DFT results

[optB88-vdW] eta-AuSn4 (Ccce), (001) surface, 6.5 Å film (remark: doubtful): density of states within about 0.2 eV of the Fermi level = 0.559 states/eV per atom
[r2SCAN] Ti2Zn5Sn (Pbam), Cd substituting for Zn (site 3 of 3), 1 in 20: lattice constant a = 5.658 Å, lattice constant b = 11.27 Å, lattice constant c = 3.956 Å, mean distance from the doped site to its 12 nearest neighbours = 2.849 Å, change in volume per atom = 1.381 %
[HSE03] WCs2Br6 (Fm-3m, No. 225), (110) slab, 11.2 Å thick: ionization potential = 4.7 eV
[PBEsol] Cu2CaP2 (I4/mmm, No. 139), Cl substituting for P, substitution level 1/18: substitution energy = 0.2 eV
[MACE-MPA-0 (machine-learned potential)] Cu3Ba2Se2O2 (I4/mmm, No. 139) (remark: without LO-TO splitting): highest zone-center phonon frequency = 382 cm⁻¹
[PBEsol] AlIn8 (I4/mmm, No. 139), (100) slab, 5.1 Å thick: work function = 4.2 eV
[PBEsol] Pt3NiCaO8 (R-3m, No. 166), neutral vacancy on the O sublattice (next to 1 Ni and 2 Pt), 26-atom supercell, referenced to the pure elements: formation energy = 2.6 eV
[N12] Cu4RhTi (F-43m, No. 216), Hf substituting for Ti, substitution level 1/4: density of states within about 0.4 eV of the Fermi level = 0.640 states/eV per atom
[HSE06] Ag6Au2Sb, (010) film, ≈13-Å-thick layer with the outermost Ag substituted by Hg, indices in the ordered crystal's lattice basis: work function = 4.3 eV
[MS1] CrSnInF6 (P3, No. 143): hole mass (harmonic mean over directions) = 4.110 m_e, largest spin moment on one atom = 2.841 μB
[r²SCAN+rVV10] V4MoMn5 (P4/mmm): calculated band gap = 0.0 eV
[BEEF-vdW] NiCo5V2 (I4/mmm, No. 139) (remark: doubtful: it includes the strain energy of another functional's geometry): energy of mixing from VCo3 and VNi3 in the Pm-3m structure = -19.26 meV/atom
[r2SCAN] ZnMgSr (P31m, No. 157), neutral Mg self-interstitial, 27-atom host supercell: largest shift of a host atom = 0.860 Å
[N12-SX] ScNaCs2H6 (Fm-3m, No. 225), (110) slab, 12.5 Å thick: ionization potential = 5.4 eV
[PBEsol] PtK2Te2 (C2/m, No. 12), P substituting for Te, substitution level 1/14: substitution energy = 1.1 eV
[MACE-MPA-0 (machine-learned potential)] BaMgPdAl (R3m): lowest optical phonon at the zone centre (negative if imaginary) = 63.61 cm⁻¹
[LDA] Al7AgCa2 (P4mm, No. 99), Mg substituting for Ag, substitution level 1/4: density of states within about 0.4 eV of the Fermi level = 0.273 states/eV per atom
[rev-vdW-DF2] Y2S2Se (Immm, No. 71), (100) slab, 12.0 Å thick: calculated band gap = 1.6 eV
[r2SCAN] Sn2TiO4 (P42/mbc), Ta substituting for Sn, 1 in 8 (remark: doubtful: a missing or small moment may come from starting with too little spin, or none): calculated widest gap near the Fermi level = 0.609 eV, calculated gap between filled and empty levels = 0.000 eV [experimental value: Sn2TiO4 (P42/mbc): optical gap = 1.5 eV (roughly, the onset of the photovoltage, at an unstated temperature, by surface photovoltage spectroscopy, on a powder)]
[r2SCAN] CaRu2BSn2 (P4/mmm, No. 123): volume = 18 Å³ per atom
[r2SCAN] WNb4TiC4 (P-1, No. 2), Hf substituting for Ti, substitution level 1/4: density of states within about 0.4 eV of the Fermi level = 0.390 states/eV per atom
[PBEsol] MnSnPb (Ima2): formation energy = 0.1 eV per atom
[HISS] Sc3PTe (P-1), neutral Sc vacancy (site 3 of 3), 30-atom cell: density of states within about 0.4 eV of the Fermi level = 0.538 states/eV per atom
[HSE06+D3(BJ)] Sn5S6Se4 (Cm), P substituting for Se (site 3 of 4), 1 in 8 (remark: doubtful: it includes the strain energy of another functional's geometry): substitution energy = 2.2 eV